Computed values

InBN<sub>2</sub> [R3m]
functional: PET-OMAD-S (machine-learned potential)
remark: doubtful: the cell is unstable against strain in DFT
elastic constant C11: 83.31 GPa
elastic constant C12: 268.1 GPa
elastic constant C13: 110.5 GPa
elastic constant C33: 529.8 GPa
elastic constant C44: 69.12 GPa

NaNbO<sub>3</sub> [R3m]
functional: DFT-PBE
remark: doubtful: the cell is unstable against strain in DFT
elastic constant C11: 217.6 GPa
elastic constant C12: 100.5 GPa
elastic constant C13: 78.80 GPa
elastic constant C33: 192.0 GPa
elastic constant C44: 0.57 GPa
shear modulus (Hill average): 38.24 GPa

Ru<sub>2</sub>PdPtSi<sub>2</sub> [P-6m2]
functional: MACE-MPA-0 (machine-learned potential)
elastic constant C11: 263.4 GPa
elastic constant C12: 375.6 GPa
elastic constant C13: 190.8 GPa
elastic constant C33: 369.8 GPa
elastic constant C44: 79.85 GPa

VBr<sub>2</sub> [P-3m1], with the lattice vectors of VI<sub>2</sub>
functional: PBE+D3(BJ)
elastic constant C11: 45.03 GPa
elastic constant C12: 3.13 GPa
elastic constant C13: -2.98 GPa
elastic constant C33: -0.97 GPa
elastic constant C44: 2.79 GPa
largest spin moment on one atom: 2.668 μB

WS<sub>3</sub> [P4/nmm]
functional: DFT-PBEsol
elastic constant C11: 95.38 GPa
elastic constant C12: 53.99 GPa
elastic constant C13: 6.46 GPa
elastic constant C33: 9.75 GPa
elastic constant C44: -0.63 GPa

LaScBi2O6 [R3]
functional: DFT-PBE
remark: doubtful: the cell is unstable against strain in DFT
elastic constant C11: 113.7 GPa
elastic constant C12: 90.88 GPa
elastic constant C13: 37.74 GPa
elastic constant C33: 87.70 GPa
elastic constant C44: 21.13 GPa

La4P2O3 [P-6m2]
functional: MACE-MPA-0 (machine-learned potential)
elastic constant C11: 119.5 GPa
elastic constant C12: 77.16 GPa
elastic constant C13: 62.77 GPa
elastic constant C33: 167.0 GPa
elastic constant C44: -3.53 GPa

B2 ScAl [Pm-3m]
functional: SevenNet-l3i5 (machine-learned potential)
elastic constant C11: 68.22 GPa
elastic constant C12: 77.65 GPa
elastic constant C44: 40.48 GPa

PtTi [Pm-3m], with the lattice vectors of CoTi
functional: PET-OMat-S (machine-learned potential)
elastic constant C11: 329.7 GPa
elastic constant C12: 421.5 GPa
elastic constant C44: 113.1 GPa

Y<sub>2</sub>CoO<sub>4</sub> [I4/mmm]
functional: MACE-MPA-0 (machine-learned potential)
elastic constant C11: 247.9 GPa
elastic constant C12: 79.82 GPa
elastic constant C13: 112.7 GPa
elastic constant C33: 285.8 GPa
elastic constant C44: -288.0 GPa

Ru [Im-3m]
functional: DFT-PBEsol
remark: doubtful: the cell is unstable against strain in DFT
elastic constant C11: 58.62 GPa
elastic constant C12: 437.5 GPa
elastic constant C44: 193.4 GPa

Ni<sub>4</sub>AgCoSn<sub>2</sub> [R3m]
functional: PET-OMat-S (machine-learned potential)
elastic constant C11: 214.3 GPa
elastic constant C12: 120.5 GPa
elastic constant C13: 96.14 GPa
elastic constant C33: 211.8 GPa
elastic constant C44: 14.56 GPa

bcc Au
functional: PET-OMat-S (machine-learned potential)
elastic constant C11: 139.2 GPa
elastic constant C12: 140.6 GPa
elastic constant C44: 44.52 GPa

KCu<sub>2</sub>BN<sub>2</sub> [I4/mmm]
functional: DFT (LDA)
remark: doubtful: the cell is unstable against strain in DFT
elastic constant C11: 93.04 GPa
elastic constant C12: 145.1 GPa
elastic constant C13: 105.8 GPa
elastic constant C33: 198.4 GPa
elastic constant C44: 24.95 GPa

MgAg<sub>4</sub>Sb<sub>2</sub> [R-3m]
functional: PET-MAD-S 1.6 (machine-learned potential)
elastic constant C11: 97.57 GPa
elastic constant C12: 74.68 GPa
elastic constant C13: 48.32 GPa
elastic constant C33: 69.88 GPa
elastic constant C44: 4.30 GPa

SnO [F-43m]
functional: DFT-PBEsol
remark: doubtful: the cell is unstable against strain in DFT
elastic constant C11: 66.81 GPa
elastic constant C12: 66.05 GPa
elastic constant C44: -38.35 GPa

RbCuInN<sub>2</sub> [P-4m2]
functional: PET-OMat-S (machine-learned potential)
elastic constant C11: 44.78 GPa
elastic constant C12: 75.51 GPa
elastic constant C13: 25.98 GPa
elastic constant C33: 65.48 GPa
elastic constant C44: 1.59 GPa

HgPbSeTe [R3m]
functional: DFT-PBE
elastic constant C11: 37.07 GPa
elastic constant C12: 29.46 GPa
elastic constant C13: 27.33 GPa
elastic constant C33: 36.51 GPa
elastic constant C44: -1.74 GPa

ScGdO3 [P3m1]
functional: MACE-MPA-0 (machine-learned potential)
elastic constant C11: 222.0 GPa
elastic constant C12: 142.7 GPa
elastic constant C13: 92.62 GPa
elastic constant C33: 161.9 GPa
elastic constant C44: 70.05 GPa

Ni
functional: DFT-PBE
elastic constant C11: 273.8 GPa
elastic constant C12: 155.3 GPa
elastic constant C44: 130.0 GPa
Poisson's ratio (Hill average): 0.291
longitudinal speed of sound in a polycrystal: 6.030 km/s
transverse speed of sound in a polycrystal: 3.276 km/s
measured: C11 261 GPa, C12 147.3 GPa (cubic, single crystal, 298 K), C44 124 GPa (298 K), Poisson's ratio 0.31 (polycrystal, 295 K), longitudinal speed of sound 5777 m/s (fcc, polycrystal), transverse speed of sound 3.15 km/s (298 K, isotropic average from elastic moduli)

Ba<sub>2</sub>BiTaS<sub>6</sub> [R-3]
functional: PET-OMat-S (machine-learned potential)
elastic constant C11: 89.01 GPa
elastic constant C12: 61.09 GPa
elastic constant C13: 39.61 GPa
elastic constant C33: 71.54 GPa
elastic constant C44: -11.02 GPa

BaLa<sub>3</sub>As<sub>3</sub>S [P-6m2]
functional: DFT-PBEsol
remark: doubtful: the cell is unstable against strain in DFT
elastic constant C11: 57.54 GPa
elastic constant C12: 77.71 GPa
elastic constant C13: 17.50 GPa
elastic constant C33: 102.0 GPa
elastic constant C44: 17.38 GPa

Pt [Fm-3m]
functional: DFT-PBEsol
remark: doubtful
elastic constant C11: 360.5 GPa
Poisson's ratio (Hill average): 0.392
longitudinal speed of sound in a polycrystal: 4.201 km/s
measured: C11 347 GPa (fcc), Poisson's ratio 0.39 (298 K, annealed), longitudinal speed of sound 4080 m/s (fcc, 293 K)

Ag [Im-3m]
functional: GFN1-xTB (tight binding)
elastic constant C11: 98.24 GPa
elastic constant C12: 114.7 GPa
elastic constant C44: 45.66 GPa